Calculations on Hf (hafnium) (Fm$\bar{3}$m) with DFT (r2SCAN) yield a DOS near E$_{F}$ (about ±0.2 eV) of 1.401 states/eV per atom.
Calculations on AgCu5Sn2 (Pm) with LDA (VWN) yield a DOS near E$_{F}$ (about ±0.2 eV) of 0.264 states/eV per atom.
Calculations on HfTiB2 (P21/m) (+1% biaxial strain in the (001) plane) with DFT-PBE yield a DOS near E$_{F}$ (about ±0.2 eV) of 0.520 states/eV per atom, a strain energy of 2.863 meV atom⁻¹ and a mean in-plane stress σ$_{∥}$ (positive = tensile) of 4.244 GPa.
With DFT-PBE, we obtain for Co1 Ho1 Zn4 (Pmma) an atomic volume of 16.5 Å³ per atom.
With RPBE, we obtain for 3C-silicon carbide (F$\bar{4}$3m) (-2.4% strain applied along the [001] axis) a strain energy of 6.022 meV atom⁻¹ and a σ (uniaxial, tension positive) of -7.300 GPa.
With DFT (r2SCAN), we obtain for TlSrHg2 (Fm-3m) a DOS near E$_{F}$ (about ±0.2 eV) of 0.523 states/eV per atom and a ⟨v$_{F}$⟩ of 8.719 10⁵ m/s.
With hybrid DFT (HSE06), we obtain for Mg5HgSe2Te4 (P3m1) a calculated band gap of 1.35 eV.
With HSE06@PBE, we obtain for Ta$_{2}$O$_{5}$ (tantalum(V) oxide) (Cmmm) (+4.5% strain applied along the [100] axis) a calculated direct band gap of 4.391 eV. In experiments on unstrained Ta2O5 (Amm2), the band gap is 4.0 eV (powder, diffuse reflectance).
Calculations on ordered Ge$_{0.25}$Si$_{0.75}$O$_{2}$ (Cmmm) (+1.12% shear deformation between [010] and [001]) with DFT (LDA) yield a calculated direct band gap of 3.959 eV.
With DFT-PBEsol, we obtain for NiAs-type aluminium phosphide (+0.5% isotropic strain within the (0001) plane) a DOS near E$_{F}$ (about ±0.2 eV) of 0.159 states/eV per atom, a ⟨v$_{F}$⟩ of 6.063 10⁵ m/s, a strain energy of 0.638 meV atom⁻¹ and a mean in-plane stress σ$_{∥}$ (positive = tensile) of 1.086 GPa.
With DFT-PBEsol, we obtain for Ge1 Pt2 Ru2 Si3 (Pm) an atomic volume of 14.5 Å³ per atom.
With WC, we obtain for Li2PbNP (P4/mmm) a DOS near E$_{F}$ (about ±0.2 eV) of 0.527 states/eV per atom.
Calculations on Nb1 O3 Pb1 (Pm$\bar{3}$m) (using the CaNbO$_{3}$ cell parameters) with DFT (LDA) yield a calculated band gap of 0.00 eV.
Calculations on La2ScInO6 (P21/c) (+3.38% shear strain between [010] and [001]) with DFT-PBE yield a strain energy of 3.179 meV atom⁻¹ and a shearing stress of 2.151 GPa.
Calculations on hexagonal perovskite rubidium nickel chloride with SevenNet-l3i5 (machine-learned potential) yield an atomic volume of 25.8 Å³ per atom. When it is measured, the volume is 24.74 Å³/atom (diffraction).
With DFT (LDA), we obtain for hetaerolite (zinc manganite) (+2.4% strain applied along the [001] axis) (remark: not the ground state) a calculated band gap of 0.00 eV. Experiment gives ZnMn2O4 (spinel, I41/amd) a band gap of 1.7 eV (p-type).
Calculations on cubic perovskite cesium calcium fluoride with DFT-PBE yield a lowest zone-center optical phonon frequency (negative if imaginary) of 81.28 1/cm, a mean clamped-ion dielectric constant of 2.313, a mean long-wavelength refractive index of 1.521 and a birefringence (n$_{e}$ − n$_{o}$) of 0.000.
Calculations on Cd1 O6 Sn2 Zn1 (R3) (-2.4% isotropic strain within the (0001) plane) with DFT-PBE (remark: doubtful) yield an orientationally averaged effective hole mass (harmonic average) of 2.299 m₀.
Calculations on Al5PAs3Sb (Imm2) (+2.4% biaxial strain in the (001) plane) with PET-OMat-S (machine-learned potential) yield an atomic volume of 24.8 Å³ per atom.
With HSEsol, we obtain for Ba2 O6 Sn1 Ti1 (Amm2) (+2.4% strain applied along the [001] axis) a calculated direct band gap of 4.134 eV.
Calculations on Fe8Co5Pd3 (Cmm2) with DFT-PBE yield a length of lattice vector a of 5.523 angstrom, a cell parameter along the b axis of 8.410 angstrom, a c-axis length of 8.590 angstrom, a crystal density of 8.828 g cm⁻³, an average nearest-neighbor distance of 2.444 angstrom and a d$_{min}$(Fe–first shell) of 2.396 angstrom.
With vdW-DF, we obtain for eta-AuSn$_{4}$ (Ccce) an atomic volume of 28.9 Å³ per atom. When AuSn4 (Aea2) is measured, the volume is 24.84 Å³/atom (diffraction).
Calculations on Be1 Pb2 Sr1 Ti1 (P4/nmm) (+0.75% isotropic strain within the (001) plane) with DFT-PBE yield a calculated band gap of 0.00 eV.
With DFT-PBEsol, we obtain for ordered Cd$_{0.5}$Hg$_{0.5}$S (P3m1) (-2% strain applied along the [0001] axis) a strain energy of 2.121 meV atom⁻¹ and a σ (uniaxial, tension positive) of -1.275 GPa.
Calculations on AlAs (Pa-3) with PET-OMat-S+D3(BJ) (machine-learned potential) yield a Voigt–Reuss–Hill shear modulus of 38.37 GPa, a Young's modulus E in the Hill approximation of 97.54 GPa, an elastic stiffness coefficient c$_{11}$ of 121.2 GPa, an elastic stiffness coefficient c$_{12}$ of 45.99 GPa, an elastic stiffness coefficient c$_{44}$ of 38.89 GPa and a ν$_{VRH}$ of 0.271. Experiment gives AlAs (F-43m) a shear modulus of 42.4 GPa and a Young's modulus of 116 GPa. Experiment gives AlAs (zincblende, F-43m) a Poisson's ratio of 0.3.
Calculations on NbWS4 (Cm) (+5.4% shear strain between [001] and [010]) with PBE+D3(BJ) yield an average nearest-neighbor distance of 2.407 angstrom, a d$_{min}$(S–first shell) of 2.400 angstrom and a maximum distance from S to its first-shell neighbors of 2.465 angstrom.
With DFT (LDA), we obtain for Co1 Cu1 Ni1 (P3m1) a DOS near E$_{F}$ (about ±0.2 eV) of 1.067 states/eV per atom, a ⟨v$_{F}$⟩ of 2.948 10⁵ m/s, a degree of spin polarisation around E$_{F}$ of -65.55 % and a maximum local spin moment of 1.514 Bohr magnetons.
Calculations on Al1 B1 C1 (P$\bar{6}$m2) with DFT-PBEsol yield a DOS near E$_{F}$ (about ±0.2 eV) of 0.183 states/eV per atom and a ⟨v$_{F}$⟩ of 10.10 10⁵ m/s.
Calculations on O9 Pb3 Ti2 Zr1 (P$\bar{3}$m1) with SevenNet-l3i5 (machine-learned potential) yield a heat of formation of -2.32 eV atom⁻¹.
With DFT-PBEsol, we obtain for Ba1 O6 Pb1 Zr2 (Amm2) (+3% isotropic strain within the (001) plane) a maximum distance from Zr to its first-shell neighbors of 2.155 angstrom and a (001) out-of-plane strain of -2.275 %.
Calculations on Ge1 O6 Si2 (C222) with HSE06@PBE yield a calculated direct band gap of 6.768 eV.
With DFT-PBEsol, we obtain for Al2 As3 Ga4 P3 (P3m1) (-0.5% strain applied along the [11$\bar{2}$0] axis) a calculated band gap of 0.75 eV.